DFT results

At the r2SCAN meta-GGA level, YTa3Os2 (P4/mmm) shows a magnetization M of 0.0 μB per atom. At the HSE06 hybrid DFT level, orthorhombic CrF3 (#74) shows a maximum local magnetic moment of 2.42 μB, a volume magnetization μ0M of 0.00 T and an energy advantage of parallel spin alignment over the best alternative arrangement of -30 meV per magnetic atom. Experiment gives CrF3 (rhombohedral VF3 type, R-3c) an ordered moment of 3 μB (for Cr, neutron diffraction). According to r2SCAN+U, orthorhombic CoGeO3 (#70) has a maximum local magnetic moment of 2.59 μB, a volume magnetization μ0M of 0.00 T and an energy advantage of parallel spin alignment over the best alternative arrangement of -6 meV per magnetic atom. Experiment gives CoGeO3 (C2/c) an ordered moment of 2.86 μB (single crystal, for Co, 3 K, single-crystal neutron diffraction). At the r2SCAN meta-GGA level, monoclinic Cu2S (#15) shows a magnetization M of 0.0 μB per atom.